DFT results

ThCr2Si2-type YIr$_{2}$Si$_{2}$; DFT-PBEsol; bulk modulus 191 GPa
FeSiB in C2/m; DFT-r2SCAN; bulk modulus 212 GPa
Zn$_{2}$Si$_{2}$AsP$_{3}$ in C2; DFT-r2SCAN; bulk modulus 89 GPa
KAg$_{2}$Te$_{2}$ in I4/mmm; r²SCAN+rVV10; bulk modulus 29 GPa
MgTiNi in P4/nmm; DFT-r2SCAN; bulk modulus 81 GPa
Zr$_{6}$PdZn in I4/mmm; DFT-r2SCAN; bulk modulus 108 GPa
Ca$_{2}$Cu$_{3}$Zn$_{2}$ in Cmcm; r²SCAN+rVV10; bulk modulus 67 GPa
sigma-Nb$_{2}$Al; DFT-r2SCAN; bulk modulus 167 GPa
Ag$_{16}$Cu$_{8}$RuP$_{7}$Se$_{32}$ in P1; DFT-r2SCAN; bulk modulus 41 GPa
strontium lithium nitridoaluminate in P$\bar{1}$; DFT-r2SCAN; bulk modulus 139 GPa
CrAu$_{7}$ in Fm$\bar{3}$m; DFT-r2SCAN; bulk modulus 146 GPa
Al$_{16}$Ti$_{7}$RuO$_{40}$ in Fmm2; DFT-r2SCAN; bulk modulus 202 GPa
mullite-type Bi$_{2}$Fe$_{4}$O$_{9}$; DFT-r2SCAN; bulk modulus 89 GPa [observed: bulk modulus 74 GPa (X-ray diffraction in a diamond anvil cell)]
ThSiSe in I4/mmm; r²SCAN+rVV10; bulk modulus 99 GPa
Ga$_{2}$AlAs$_{3}$ in I$\bar{4}$m2; r²SCAN+rVV10; bulk modulus 76 GPa
AsTe$_{3}$ in R$\bar{3}$m; DFT-r2SCAN; bulk modulus 60 GPa
MoCd$_{7}$Sn$_{8}$Sb$_{8}$As$_{8}$ in P1; r²SCAN+rVV10; bulk modulus 51 GPa
CrB-type YCo; DFT-r2SCAN; bulk modulus 70 GPa
PrPt$_{5}$ in P6/mmm; DFT-r2SCAN; bulk modulus 199 GPa
W$_{3}$B$_{2}$ in Fddd; DFT-r2SCAN; bulk modulus 334 GPa
Ba$_{2}$GaTe$_{4}$ in P2$_{1}$/c; r²SCAN+rVV10; bulk modulus 28 GPa
La2IrPd3Ge4 in P-4m2; DFT-r2SCAN; bulk modulus 118 GPa
Cd4SiS6 in Cc; DFT-r2SCAN; bulk modulus 42 GPa
La$_{4}$CoGa in C2/c; r²SCAN+rVV10; bulk modulus 22 GPa
MgCdGe$_{2}$P$_{4}$ in I$\bar{4}$; DFT-r2SCAN; bulk modulus 73 GPa
Th$_{3}$P$_{2}$Te in P$\bar{3}$m1; DFT-r2SCAN; bulk modulus 97 GPa
fluoborite (Mg$_{3}$(BO$_{3}$)F$_{3}$); r²SCAN+rVV10; bulk modulus 119 GPa
AgInGeS4 in I-4; r²SCAN+rVV10; bulk modulus 39 GPa
Sr$_{5}$Cr$_{5}$O$_{14}$ in R$\bar{3}$m; DFT-r2SCAN; bulk modulus 131 GPa
Dy$_{4}$Cu$_{3}$Ga in R$\bar{3}$m; DFT-r2SCAN; bulk modulus 76 GPa
NaLaSb in P6$_{3}$/mmc; DFT-r2SCAN; bulk modulus 42 GPa
BaGa12O19 in P63mc; DFT-r2SCAN; bulk modulus 186 GPa